Crystal; Space group; Case; Functional; Remark; Highest phonon wavenumber at q = 0 (without LO–TO splitting) [cm^-1]; experimental value
wurtzite silicon carbide; -; +1.2% shear strain between [11-20] and [1-100]; PET-OMAD-S (machine-learned potential); without LO-TO splitting; 841; unstrained SiC (3-layer polytype, F-43m): highest zone-centre phonon 795 cm⁻¹ (Raman)
Ta2W4Mo; R-3m; +1.6% uniaxial strain along [0001]; r2SCAN; without LO-TO splitting; 240; -
tetragonal YNi2GeP; I4mm, no. 107; -; PET-OMat-S (machine-learned potential); without LO-TO splitting; 323; -
dehydroxylated pyrophyllite (Al2Si4O11); P-1; -; r2SCAN+D3(BJ); without LO-TO splitting; 1140; -
HfNbAl4; F-43m; -; PET-MAD-S 1.6 (machine-learned potential); without LO-TO splitting; 539; -
tetragonal Cs2BaCl2Br2; I4/mmm, no. 139; -; r2SCAN; without LO-TO splitting; 232; -
FeCo2PdN; P4/mmm; +3.38% shear strain between [110] and [001]; HSE06; "doubtful: the differences between the cells may be largely numerical noise or rounding; without LO-TO splitting"; 688; -
χ-WCo3; -; -3% biaxial strain in the (0001) plane; PBEsol; without LO-TO splitting; 350; -
trigonal ordered In0.25Ga0.75Te0.75Se0.25; P3m1, no. 156; +0.75% biaxial strain in the (0001) plane; PET-OMat-S+D3(BJ) (machine-learned potential); without LO-TO splitting; 276; -
hexagonal intermetallic LaNiSn; P6_3/mmc, no. 194; -; r2SCAN; "doubtful: it relaxed to a cell whose proportions differ from the given one's by over 8%; without LO-TO splitting"; 207; -
YSeO3F; P21/m; -; r2SCAN; without LO-TO splitting; 866; -
InGaPAs; P3m1; -; PBEsol; without LO-TO splitting; 337; -
monoclinic RbLiCdO2 (rubidium lithium cadmium oxide); C2/m, no. 12; +2% biaxial strain in the (001) plane; r2SCAN; without LO-TO splitting; 492; -
Ta8MnMo; P-1; at 2.5 GPa; r2SCAN; without LO-TO splitting; 251; -
hexagonal intermetallic Nb4Li3; P6/mmm, no. 191; -; PBEsol; without LO-TO splitting; 586; -
cubic NiAlGe (nickel aluminum germanide); F-43m, no. 216; at 12 GPa; N12; without LO-TO splitting; 340; -
PdCo8; I4/mmm; +2% biaxial strain in the (001) plane; SevenNet-0 (machine-learned potential); without LO-TO splitting; 257; -
tetragonal RbHI2; I4/mcm, no. 140; -; HSE06; without LO-TO splitting; 682; -
L12 TiPd3; -; +2% biaxial strain in the (001) plane; MEAM (force field); without LO-TO splitting; 258; -
cubic Li3SeO4F; P-43m, no. 215; -; SevenNet-0 (machine-learned potential); without LO-TO splitting; 828; -
Zr3Ir6Fe2Co; C2/m; -; r2SCAN; "doubtful: the cell isn't fully relaxed; without LO-TO splitting"; 252; -
tetragonal intermetallic CaTiCu2; P4/mmm, no. 123; -; PBEsol; without LO-TO splitting; 213; -
monoclinic ordered WTiSi1.5Ge0.5; Pm, no. 6; -; PET-OMAD-S (machine-learned potential); without LO-TO splitting; 428; -
C2H6Zn; P21/c; at 0.5 GPa; rVV10; without LO-TO splitting; 3035; -